Simulation summary

TASK run on Bi2OS2 (C2/m), sheet, 2 layers finished: CBM depth below vacuum = 2.8 eV
PBEsol run on Zn5S3Se2 (Immm) finished: DOS near E_F (about ±0.4 eV) = 0.239 states/eV per atom
optB88-vdW run on dicobalt boride (I4/mmm) finished: net magnetic moment μ = 0.4 μB per atom [lab value: Co2B (I4/mcm): net moment 0.54 μB/atom (at a low temperature, by magnetometry, on a single crystal)]
r2SCAN+D3(BJ) run on AlIn5P3Sb3 (Cm), Bi replacing Sb (Bi_Sb) (next to 4 In), 1 out of 9 finished: substitutional energy = 0.5 eV
SevenNet-0 (machine-learned potential) run on HfSc2Mg (P4/mmm), (110) surface plane, 9.0 Å thick film finished: specific surface energy = 0.9 J/m²
rev-vdW-DF2 run on Hf3ScTe8 (C2/m), neutral Sc-on-Hf antisite (Sc_Hf) (site 1 of 2), cell size N_atoms = 24 (remark: doubtful: a label or description may not fit the structure that was computed) finished: DOS near E_F (about ±0.4 eV) = 0.356 states/eV per atom
vdW-DF-cx run on niobium dioxide (P21/c), (001) surface plane, 10.1 Å thick film finished: ionization potential (IP) = 4.7 eV
r2SCAN run on ZrCuSi2 (P4/nmm), Au substituting for Cu, 1 in 8 finished: DOS near E_F (about ±0.4 eV) = 0.348 states/eV per atom
r2SCAN+rVV10+SOC run on GaIn3As4 (Pmm2), Pb replacing In (Pb_In) (site 2 of 2), 1 out of 12 (remark: doubtful: it includes the strain energy of another functional's geometry) finished: substitutional energy = 1.5 eV
TASK run on Nb3CN2 (P21), (010) surface plane, 15.6 Å thick film finished: electron work function = 3.0 eV
r2SCAN+D3(BJ) run on PdLi2Sb (F-43m), neutral Li-on-Sb antisite (Li_Sb), 32 atoms per supercell, pure elements as reference finished: formation enthalpy = 1.9 eV
LDA run on B2 PdAl (Pm-3m), Ga substituting for Pd, 25% Ga finished: DOS near E_F (about ±0.4 eV) = 0.276 states/eV per atom
rVV10 run on Zr2Hf3S6Te4 (P1), neutral Te-site vacancy (V_Te) (site 3 of 4), cell size N_atoms = 30 (remark: doubtful: it relaxed to a cell whose proportions differ from the given one's by over 8%) finished: DOS near E_F (about ±0.4 eV) = 0.415 states/eV per atom
PET-MAD-S 1.6 (machine-learned potential) run on HfTaNb (I4mm) finished: average volume per atom = 20 Å3/atom
LDA run on zinc bromide, neutral Zn-on-Br antisite (Zn_Br) in a sheet, cell size N_atoms = 36 (remark: doubtful) finished: ionization potential (IP) = 5.2 eV
r2SCAN run on ScRb2SbTe4 (P2/m) finished: ρ = 4.873 g/cc, average nearest-neighbor distance ⟨d_NN⟩ = 3.164 angstrom, unit cell dimension a = 7.730 angstrom, lattice parameter b = 4.421 angstrom, unit cell dimension c = 8.824 angstrom, lattice angle β of the conventional cell = 106.6 deg